| formula | symmetry | case | functional | result | experimental value |
|---|---|---|---|---|---|
| Ti2Ga6SiC | R-3m | wavelength: 532, thickness: 10 | PBEsol, from the optical spectrum | plasma energy of the free electrons 5.85 eV | - |
| Pd3TlInS2 | R-3m | - | phonons alone in r2SCAN, at 300 K | mean free path of electrons at 300 K in r2SCAN 10.7 nm | - |
| Mg3Tl | I4/mmm | - | r2SCAN | density 5.06 g/cm³; cohesive energy 1.84 eV/atom; states at Fermi level 0.386 per eV per atom | - |
| Na3PS4 | I-43m | - | HSE06 | theoretical least direct gap 3.24 eV | Na3PS4 (P-421c): band gap 4.05 eV (powder, UV-vis diffuse reflectance) |